Simulation summary

According to GW (G0W0 from r²SCAN), the calcium arsenide Ca3As2 (P63/mmc) has a calculated direct band gap of 2.589 eV and a median optical transition energy of 5.241 eV.

At the TASK level, Pb3SeTe2 (C2/c) shows a calculated band gap of 1.51 eV.

According to DFT-r2SCAN, Li2HgSnS2Te2 (C2) (shear strain of +5.4% between the [010] and [001] directions) has a calculated direct band gap of 1.411 eV.

According to DFT-HSE06, CdBH5 (C2/c) (-0.5% biaxial strain in the (001) plane) has a calculated band gap of 3.56 eV.

At the HISS level, intermetallic Co5In2Ni (R3m) ((10-10) plane strained biaxially by -1%) (remark: doubtful: the cells may be in different spin or electronic states, so their differences needn't come from the stated change) shows a D(E) averaged from about 0.2 eV below to about 0.2 eV above EF of 0.162 states/eV per atom, a near-EF spin polarization of 17.18 % and a largest on-site spin moment of 2.395 μB.

At the r²SCAN+SOC level, the rhodium nickel platinum germanide Rh4Ni3PtGe4 (P-43m) shows a D(E) averaged from about 0.4 eV below to about 0.4 eV above EF of 0.443 states/eV per atom.

At the DFT-PBEsol level, intermetallic Co5Al2In (Cmmm) shows a ΔHf of -0.16 eV/atom.

At the rVV10 level, C11H17NO3 (P1) (at 4 GPa) shows a unit cell dimension a of 5.392 Å, a lattice parameter b of 6.298 Å, a lattice parameter c of 7.830 Å, a mass density of 1.576 g/cc, a mean nearest-neighbor separation of 1.160 Å and a shortest center-to-vertex distance in the O coordination polyhedron of 1.374 Å.

According to RS-DDH, C6H7N3O3 (P21/c) ((001) plane strained biaxially by +0.8%) has a calculated direct band gap of 5.832 eV.

At the r²SCAN+rVV10 level, intermetallic YCuGa (C2/m) shows a D(E) averaged from about 0.2 eV below to about 0.2 eV above EF of 0.457 states/eV per atom.

At the DFT-r2SCAN level, CsScH2P2O8 (P21/c) (uniaxial strain ∥ [100]: +4.5%, transverse dimensions constant) (remark: doubtful: two programs disagree under PBEsol) shows a conduction-band effective mass of 4.64 m_0.

According to MS-PBEl, the sodium uranium oxide NaUO4 (R-3m) has a cell volume per atom of 13.8 Å³/atom. When it is measured, the volume is 13.28 Å³/atom (diffraction).

According to DFT-r2SCAN, the manganese bismuth phosphide Mn6Bi2P (P-62m) has a D(E) averaged from about 0.2 eV below to about 0.2 eV above EF of 0.299 states/eV per atom, a near-EF spin polarization of 72.87 % and a largest on-site spin moment of 3.821 μB.

At the HSE06+D3(BJ) level, C2F6Hg2O6S2 (P-1) (at 3 GPa) shows a calculated band gap of 4.90 eV.

According to DFT-r2SCAN, MgZrCoIn (P4222) (remark: doubtful: it includes the strain energy of another functional's geometry) has an energy per atom referenced to the F-43m atomic arrangement of 153.4 meV/atom.

According to AM05, the scandium carbide Sc2C (P-3m1) (at 8 GPa) has a reflectance at 589 nm of 39.52 %, a RI at 589 nm of 2.511, a k (589 nm) of 2.068, a RI at 193 nm of 1.784 and a k (193 nm) of 1.825.

At the DFT-HSE06 level, intermetallic Ta3Cr4 (I4/mmm) (at the lattice parameters of Ta3Nb4) shows a net spin moment of 1.26 μB/atom.

According to DFT-PBEsol, intermetallic Ta2Nb7 (C2/m) (at 2 GPa) has a cell volume per atom of 17.4 Å³/atom.

According to DFT-HSE06, InSiO3 (P-31m) (under uniaxial strain of -3% in the [1-100] direction) has a calculated direct band gap of 3.663 eV, a directional harmonic mean hole mass ⟨1/mh*⟩⁻¹ of 0.955 m_0, an energy difference ΔE with respect to the unstrained lattice of 8.124 meV/atom and a uniaxial stress (tension positive) of -6.310 GPa.

According to rev-vdW-DF2, zinc blende CdSe (F-43m) has a calculated direct band gap of 0.351 eV. In experiments on it, the band gap is 1.7 eV (zincblende, 300 K).

According to DFT-r2SCAN, the zirconium tungsten cobalt silicide ZrWCoSi2 (I-4m2) ((001)-plane biaxial strain: +3%, cell clamped out of plane) has a net spin moment of 0.42 μB/atom.

According to r²SCAN+SOC, intermetallic PdCuSn4 (P4/mmm) (under uniaxial strain of +0.75% in the [001] direction) has a D(E) averaged from about 0.2 eV below to about 0.2 eV above EF of 0.319 states/eV per atom, an energy difference ΔE with respect to the unstrained lattice of 0.155 meV/atom and a uniaxial stress (tension positive) of 0.483 GPa.

At the r²SCAN+D3(BJ)-ATM level, the tantalum ruthenium germanide Ta5RuGe2 (P-4m2) (at the lattice parameters of V5RuGe2) shows a D(E) averaged from about 0.2 eV below to about 0.2 eV above EF of 0.300 states/eV per atom.

At the DFT (LDA) level, ordered In0.6Sc0.4N (C2/m) (under uniaxial strain of +1% in the [001] direction) shows a directional harmonic mean hole mass ⟨1/mh*⟩⁻¹ of 0.449 m_0.